According to DFT-PBEsol, neutral H at an interstitial site (H$_{\mathrm{i}}$) in GeSi$_3$C$_3$Sn in #160 (simulation box of 32 atoms) has a density of states within about 0.4 eV of the Fermi level of 0.114 states/eV per atom.
At the DFT-PBEsol level, SnGe5 in P3m1 shows a density of states within about 0.4 eV of the Fermi level of 0.092 states/eV per atom.
According to RPBE, Sn$_2$PbSe$_3$ in #164 (remark: doubtful: it includes the strain energy of another functional's geometry) has an energy of formation of -0.39 eV per atom.
At the DFT-PBE level, ordered La$_2$Hf$_{0.5}$Ti$_{1.5}$O$_7$ in #166 (remark: doubtful: it includes the strain energy of another functional's geometry) shows an energy of mixing from La2Hf2O7 and La2Ti2O7 in the Fd-3m structure of 2.130 meV/atom.
According to MS2, Pb substituting for Ti in TiTaMo6 in P4/mmm (1 in 4) has a density of states within about 0.4 eV of the Fermi level of 0.688 states/eV per atom.
According to PET-OMat-S+D3(BJ) (machine-learned potential), ScNbSi2 in Pmn21 has a bulk modulus of 145 GPa.
According to DFT-r2SCAN, C-site Ge (Ge$_{\mathrm{C}}$) (next to 6 Ta) in Al$_2$Ta$_3$TiC$_2$ in #156 (1 of 8 replaced) has a density of states within about 0.4 eV of the Fermi level of 0.355 states/eV per atom.
According to DFT-PBEsol, Sc$_3$Li$_2$NaN$_3$Cl$_3$(010) surface in #8 (d$_{slab}$ = 5.0 Å) has an electron affinity of 2.79 eV.
At the DFT (LDA) level, TiBr$_3$ in #148 shows a net moment of 0.25 μB per atom.
At the PBE+D3(BJ) level, an isolated sheet of TaSe$_2$ in #194 (1L) shows a work function of 5.36 eV. Experiment gives TaSe2 (P63/mmc) a work function of 5.5 eV (film, 4 layers, in-situ ultraviolet photoemission).
At the BLYP level, NiRu(101) surface in #123 (d$_{slab}$ = 4.2 Å) shows a density of states within about 0.2 eV of the Fermi level of 1.428 states/eV per atom.
According to DFT-PBEsol, Ca$_2$N in #166 has a lattice constant a of 3.562 Å, a lattice constant c of 19.03 Å, a density of 2.243 g/cm³, a mean distance to the nearest neighbour of 2.405 Å and a shortest distance between two atoms of 2.405 Å. As measured, it has a = 3.627, c = 18.972 Å (298 K, diffraction).